Simulation summary

| Formula | Symmetry | Case | Functional | Remark | Result | expt. |
|---|---|---|---|---|---|---|
| NbW3Se4Te4 | Pm, No. 6 | - | optB88-vdW | - | V/N 24.7 Å³/atom | - |
| Si | C2/m, No. 12 | (100)-oriented surface, 10.4-Å-thick slab passivated with hydrogen | PBE | - | ionization energy 4.88 eV | - |
| ScGe2SbS5 | P3m1, No. 156 | 2D sheet, thickness 1 layer | rVV10 | doubtful | CBM depth below vacuum 5.71 eV | - |
| TiMoSi4 (titanium molybdenum silicide) | P2/c, No. 13 | (001)-oriented surface, 8.9 Å thick layer | PBEsol | - | surface energy 2.08 J/m² | - |
| intermetallic CaCu5 | P6/mmm, No. 191 | - | PET-MAD-S 1.6 (machine-learned potential) | - | V/N 14.7 Å³/atom | - |
| Nb | - | (001)-oriented surface, 11.4 Å thick layer | WC | - | N(E) within ~0.2 eV of E_F 1.202 states/eV per atom | - |
| NbWS2Se2 | P3m1 | neutral Nb-on-W antisite, 24-atom cell, from the pure elements | PBE+D3(BJ) | - | formation energy -0.83 eV | - |
| SiGe | P-3m1 | neutral Si vacancy (next to 3 Ge and 1 Si), under -1.2% of biaxial strain in the (0001) plane, 32-atom cell, Si-rich | MACE-MPA-0 (machine-learned potential) | - | formation energy 2.06 eV | - |
| GeSi3 | R3m | (11-20) surface, 9.7 Å film, hydrogen-capped | r²SCAN | - | CBM depth below vacuum 3.48 eV | - |
| PtFeNi6 | Fm-3m | - | PBEsol | - | computed energy gap 0.00 eV | - |
| GaS | P63mc | sheet, 1 layer | PBE+D3 | - | computed direct band gap 2.670 eV | bulk GaS (P63/mmc): smallest direct gap 2.79 eV (powder, diffuse reflectance) |
| Nb2PdS6 (niobium palladium sulfide) | - | 2D sheet | PBEsol | - | WF 5.60 eV | - |
| 2H-WSSe | - | 2D sheet, 4-layer | PBE | doubtful | CBM depth below vacuum 5.61 eV | - |
| galena (PbS) | Fm-3m, No. 225 | (001)-oriented surface, 15.0 Å thick layer | HSEsol | - | computed energy gap 1.27 eV | bulk PbS (cubic, Fm-3m): band gap 0.41 eV (298 K) |
| Ga2AlP3 (gallium aluminum phosphide) | P3m1, No. 156 | (11-20)-oriented surface, 3.8 Å thick layer | WC | - | CBM depth below vacuum 3.65 eV | - |
| YScInN3 (yttrium scandium indium nitride) | Imm2, No. 44 | - | PBE | - | orientationally averaged effective hole mass (harmonic average) 0.638 mₑ; Hill shear modulus 96.06 GPa; isotropic Young's modulus in the Voigt–Reuss–Hill (VRH) scheme 241.8 GPa; Poisson's ratio (Voigt–Reuss–Hill average) 0.258; longitudinal sound velocity v_l (polycrystalline) 6.940 km/s | - |